First-principles data

| Crystal | Space group | System | Functional | Remark | Result | lab value |
|---|---|---|---|---|---|---|
| Nb4C3 | R3m, No. 160 | (11-20) facet, thickness t = 7.8 Å | GGA-PBE | - | calculated band-gap energy 0.0 eV | - |
| VZrP | Pnma, No. 62 | - | GGA-PBEsol | - | unit-cell parameter a 6.566 Å; unit cell dimension b 3.485 Å; cell parameter along the c axis 7.827 Å; crystallographic density Dx 6.420 g/cm³; nearest-neighbor distance averaged over all atoms 2.497 Å; min. internuclear distance 2.424 Å | a = 6.602, b = 3.538, c = 7.908 Å (diffraction, on the paper's own axes) |
| zircon-type VLuO4 | I41/amd, No. 141 | - | r2SCAN meta-GGA | - | conduction-band effective mass 1.17 m_e | - |
| Si | I41/amd, No. 141 | substitutional Ga, +1% (001) epitaxial strain, dopant fraction 1/54 | GGA-PBEsol | - | unit-cell parameter a 3.881 Å; cell parameter along the c axis 5.387 Å; mean distance between the dopant and its 4 nearest neighbours 2.381 Å; per-atom volume change ΔV/V0 -0.062 % | - |
| Mg2SnO4 | Pbam | (010) surface, 14.7 Å film | GGA-PBEsol | - | conduction band minimum below the vacuum level 3.7 eV | - |
| CoPtO2 | R-3m, No. 166 | - | GGA-PBE | - | D(E) averaged from about 0.4 eV below to about 0.4 eV above EF 0.276 states/eV per atom | - |
| CSi5 | P-6m2, No. 187 | P at the Si position (site 5 of 5), 1-in-30 replacement | GGA-PBEsol | - | D(E) averaged from about 0.4 eV below to about 0.4 eV above EF 0.185 states/eV per atom | - |
| GaAl2As3 | Imm2 | (010) surface, 12.2 Å film | r2SCAN meta-GGA | - | nearest-neighbor distance averaged over all atoms 2.439 Å; film thickness (nucleus to nucleus) 10.51 Å; min. internuclear distance 2.420 Å | - |
| SnSiO4 | C2221 | - | GGA-PBEsol | - | unit-cell parameter a 7.208 Å; unit cell dimension b 7.238 Å; cell parameter along the c axis 7.474 Å | - |
| In2Ga9GeAs12 | P3m1 | middle pair | r2SCAN meta-GGA | - | unit-cell parameter a 8.145 Å; cell parameter along the c axis 20.00 Å; minimum Ge–Ge separation 5.740 Å | - |
| PdAuSn8 | - | (010) film, about 12 Å thick (on the ordered crystal's own axes), with In for the outermost Sn | r2SCAN meta-GGA | - | calculated band-gap energy 0.0 eV | - |
| NbTa2C3 | Immm, No. 71 | neutral vacancy on the Nb sublattice, supercell size: 30 atoms, reference: pure elements | DFT-LDA | doubtful: it includes the strain energy of another functional's geometry | defect formation enthalpy ΔHf 4.8 eV | - |
| fcc Ru | - | (001) facet, thickness t = 7.5 Å | DFT-LDA | - | nearest-neighbor distance averaged over all atoms 2.538 Å; film thickness (nucleus to nucleus) 5.412 Å; min. internuclear distance 2.538 Å | - |
| HfZrGe2O8 | I-4 | - | revPBE | - | heat of formation -2.4 eV/atom | - |
| Au4Ag | - | (001) film, about 7 Å thick ({110} on the underlying cubic axes) | GGA-PBE | - | vacuum work function 5.0 eV | - |
| PdNi | - | slab model of the (110) surface, roughly 8 Å in thickness, a {100} face of the cubic parent, outermost nickel substituted with copper | GGA-PBE | - | net magnetic moment μ 0.3 μB/atom | - |
| NiPt2CoSi4 | Pm, No. 6 | neutral vacancy on the Si sublattice (site 2 of 4), 32 atoms/cell | r2SCAN meta-GGA | - | mean outward relaxation of the nearest neighbours around the defect 0.023 Å; largest atomic shift in the host crystal 0.116 Å | - |
| In2GaAsSb2 | Imm2 | (010) surface, 6.7 Å film | r2SCAN meta-GGA | doubtful: it includes the strain energy of another functional's geometry | γ_surf 0.5 J/m^2 | - |
| ordered CdSe0.5Te0.5 | P3m1, No. 156 | (11-20) facet, thickness t = 9.1 Å | HSEsol | - | conduction band minimum below the vacuum level 4.0 eV | - |
| Mo2W2S7Se | Pm, No. 6 | - | PBE+D3(BJ) | without LO-TO splitting | highest Γ-point phonon frequency 445 1/cm | - |
| GaAlAsSb | P3m1 | (11-20) surface, 4.2 Å film | GGA-PBE | - | nearest-neighbor distance averaged over all atoms 2.506 Å; film thickness (nucleus to nucleus) 2.908 Å; min. internuclear distance 2.424 Å | - |
| LaYP2O8 | I-4m2 | - | SevenNet-0 (machine-learned potential) | - | bulk modulus B 117 GPa | - |
| wurtzite ZnO | P63mc, No. 186 | (10-10) facet, thickness t = 8.5 Å | r2SCAN meta-GGA | - | calculated band-gap energy 1.4 eV | bulk ZnO (wurtzite, P63mc): band gap = 3.4 eV (300 K) |
| MoW2NbSe8 | P-6m2, No. 187 | - | vdW-DF2 | - | D(E) averaged from about 0.4 eV below to about 0.4 eV above EF 0.234 states/eV per atom | - |